Simulation summary

We ran MS2 on Ti2N2O (space group I4/mmm) and found that its calculated energy band gap is 1.04 eV. When Cs2PbCl2At2 (space group I4/mmm, No. 139) (uniaxial strain ε = -1% along [110]) is calculated with B3LYP, the calculated energy band gap is 3.48 eV. We ran vdW-DF3-opt1 on N (space group C2221, No. 20) (under an applied pressure of 3 GPa) and found that its calculated energy band gap is 6.31 eV. Measurements on N2 (Pa-3) find an optical gap of 8.5 eV (film, 6 K, VUV absorption). We ran rVV10 on HfVS2Te2 (space group P-6m2, No. 187) and found that its calculated energy band gap is 0.00 eV.